Simulation summary

When Bi substituting for Sn in half-Heusler ScAuSn [F-43m] (1 in 8) is calculated with SevenNet-l3i5 (machine-learned potential), the substitutional energy is 0.34 eV.
When the (001) surface of B33 ZrNi [Cmcm] (8.1 Å film) is calculated with PW91, the work function φ is 3.38 eV.
We ran DFT-PBEsol on a neutral Mo vacancy in WMoO6 [P4mm] (32-atom cell) and found that its mean outward relaxation of the nearest neighbours around the defect is -0.144 Å and its maximum host-atom displacement Δr<sub>max</sub> is 0.867 Å.
When the (11-20) surface of Ge2SiC [R3m] (5.3 Å film) is calculated with PET-OMAD-S (machine-learned potential), the E<sub>surf</sub> is 1.01 J/m^2.
When a (0001) slab of α-quartz SiO<sub>2</sub> [P3<sub>1</sub>21] (9.2 Å thick) is calculated with PBE0@PBE, the electron affinity is 3.90 eV. As measured, SiO2 (phase not stated) has an electron affinity of 0.9 eV.
We ran DFT-PBEsol on the point defect Ta<sub>Nb</sub> in trigonal NbMo<sub>2</sub> [P-3m1] (25% Ta doping) and found that its near-Fermi-level density of states (DOS, window half-width ≈ 0.4 eV) is 0.564 states/eV per atom.
We ran DFT-PBE on orthorhombic Pt<sub>6</sub>Li<sub>6</sub>Zn<sub>2</sub>SnGe [Fmm2] (remark: doubtful: it includes the strain energy of another functional's geometry) and found that its energy of mixing ΔE<sub>mix</sub> (reference states: Pt<sub>3</sub>Li<sub>3</sub>ZnSn and Pt<sub>3</sub>Li<sub>3</sub>ZnGe, both in space group Pmm2) is 0.605 meV per atom.
We ran DFT (LDA) on Ag [Fm-3m] and found that its V/N is 16.0 Å³/atom. In the lab, it shows a volume of 17.06 Å³/atom (diffraction).